Task: estimate the r2SCAN+rVV10 result for Ca2BiI in R-3m.
Answer: heat of formation -1.36 eV atom⁻¹

Task: estimate the DFT-r2SCAN result for marcasite-type ruthenium diphosphide in No. 58.
Answer: V/N 14.6 Å^3/atom
As measured, it has a volume of 14.42 Å³/atom (diffraction).

Q: What does DFT-HSE06 give for KTlO$_{2}$ in No. 166?
A: The net magnetization is 0.00 μB per atom.

Q: What does phonons alone in PBEsol, at 300 K give for antiperovskite Lu$_{3}$InN in No. 221?
A: The electron λ$_{mfp}$(300 K) is 10.6 nm.

Task: estimate the DFT-r2SCAN result for Pt$_{5}$InSi in No. 123.
Answer: modulus of rigidity (G) 75 GPa and Young's modulus (Y) 202 GPa

Task: estimate the r2SCAN+rVV10 result for Cs$_{2}$LiScI$_{6}$ in No. 225.
Answer: modulus of rigidity (G) 11 GPa and Young's modulus (Y) 27 GPa

Task: estimate the Boltzmann equation in r2SCAN+rVV10 result for K4BeSb2 in R-3m.
Answer: average κ$_{lat}$ (r2SCAN+vdW, 300 K) 1.11 W/(m K)

Task: estimate the DFT-r2SCAN result for NaNiH$_{3}$ in No. 221.
Answer: volumetric mass density 3.62 g cm⁻³, E$_{compound}$ − E$_{competing}$ phases -11 meV/atom and cohesive energy of the solid 2.78 eV atom⁻¹